- zinc-blende Si₀.₅Ge₀.₅, (110) face, 4.0 Å film, hydrogen-capped: DFT-HSE06 calculated minimum direct band gap 2.901 eV
- GaIn₂As₃ in #44, (100) face, 4.2 Å film: DFT-PBE calculated minimum direct band gap 1.634 eV
- B₂NP in #160, (112̄0) face, 8.7 Å film: DFT-HSE06 calculated minimum direct band gap 1.851 eV
- Pt₃SSe₅ in #157, 2D form, 2 layers: DFT-HSE06 calculated minimum direct band gap 0.855 eV
- Ag2TaNbO6 in R-3, (11-20) surface, 8.2 Å film: DFT-PBEsol calculated minimum direct band gap 1.686 eV
- ordered Mg₀.₅Zn₀.₅O in #160, (112̄0) face, 8.2 Å film: DFT-PBE calculated minimum direct band gap 2.022 eV [experiment: Mg0.5Zn0.5O (alloy, P63mc): band gap = 4.5 eV (film)]
- CuBiSeO in #129: HSEsol calculated minimum direct band gap 1.115 eV
- SiC in P-6m2: DFT (LDA) calculated minimum direct band gap 1.772 eV [experiment: SiC (3C, F-43m): smallest direct gap = 6.0 eV (298 K)]
- Mg₂PCl in #156, (112̄0) face, 4.0 Å film: HSE06@PBE calculated minimum direct band gap 2.982 eV
- Mo₂WS₆ in #8, 2D form, 1 layer: PBE+D3(BJ) calculated minimum direct band gap 1.697 eV
- ordered Ge₀.₄Si₀.₆ in #12, (001) face, 5.3 Å film, hydrogen-capped: AM05 calculated minimum direct band gap 2.264 eV
- Hg3S2Te in P3m1, (11-20) surface, 4.4 Å film: PBE+D3(BJ) calculated minimum direct band gap 1.268 eV
- ordered GaP₀.₄As₀.₆ in #44: DFT-PBEsol calculated minimum direct band gap 0.927 eV [experiment: GaP0.4As0.6 (alloy, F-43m): band gap = 1.91 eV (300 K)]
- ordered MoS₁.₅Se₀.₅ in #6, 2D form, 1 layer: HSE06@PBE calculated minimum direct band gap 2.123 eV
- GaS in P63mc: r²SCAN+rVV10 calculated minimum direct band gap 2.099 eV [experiment: GaS (P63/mmc): smallest direct gap = 3.05 eV]
- cinnabar-type mercury selenide, (101̄0) face, 9.8 Å film: DFT-PBEsol calculated minimum direct band gap 1.097 eV [experiment: bulk HgSe (F-43m): band gap = 0.0 eV (zero-gap material)]
- WZ indium arsenide, (112̄0) face, 4.4 Å film: DFT-PBE calculated minimum direct band gap 1.797 eV [experiment: InAs (wurtzite, P63mc): band gap = 0.48 eV (nanostructure, 10 K, polarized photocurrent spectroscopy)]
- MoBiN₃ in #99, 2D form, 1 layer: rev-vdW-DF2 calculated minimum direct band gap 0.321 eV
- ordered Ga₀.₅Al₀.₅P₀.₅Sb₀.₅ in #160, (112̄0) face, 8.3 Å film: DFT-r2SCAN calculated minimum direct band gap 1.403 eV
- wurtzite AlN in P63mc: HSE06@PBE calculated minimum direct band gap 5.723 eV [experiment: band gap = 6.2 eV (2H, direct)]
- MoSnSrO₆ in #149, (112̄0) face, 8.0 Å film: HSE06@PBE calculated minimum direct band gap 3.403 eV
- TaTlS₃ in #62: DFT-r2SCAN calculated minimum direct band gap 0.752 eV [experiment: optical gap = 0.78 eV (at an unstated temperature)]
- ordered Hf₀.₇₅Zr₀.₂₅Se₂ in #10, 2D form, 2 layers: optB88-vdW calculated minimum direct band gap 0.463 eV
- ilmenite sodium antimonate, (112̄0) face, 5.3 Å film: DFT-HSE06 (remark: doubtful: the cells may differ in a second way, such as a distortion that only some of them made, so their differences needn't come from the stated change) calculated minimum direct band gap 4.003 eV [experiment: bulk NaSbO3 (ilmenite, R-3): band gap = 3.6 eV]
- PtZrS₂Se₂ in #6, 2D form, 2 layers: HSE06@PBE calculated minimum direct band gap 1.510 eV
- BiSbSe₂Te in #160: DFT-HSE06 calculated minimum direct band gap 0.941 eV [experiment: BiSbSe2Te (alloy, R-3m): band gap = 0.16 eV (300 K, onset of infrared transmittance)]
- pyrite-type CdS₂ in #205, (001) face, 6.3 Å film: PBE+rVV10L calculated minimum direct band gap 1.635 eV
- potassium chloride, (110)-oriented film, about 11 Å thick, with Na for the outermost K: PBE0@PBE calculated minimum direct band gap 5.977 eV
- WMoSe3Te in Pmn21, sheet, 1 layer: rev-vdW-DF2 calculated minimum direct band gap 1.345 eV
- GeSiN2O in Cc, (010) surface, 5.7 Å film: HSE06@PBE calculated minimum direct band gap 3.343 eV
- NaHFCl in #160, (112̄0) face, 10.2 Å film: PBE0@PBE calculated minimum direct band gap 6.918 eV
- WMoSeTe3 in P21/m, sheet, 1 layer: HSE06@PBE calculated minimum direct band gap 1.613 eV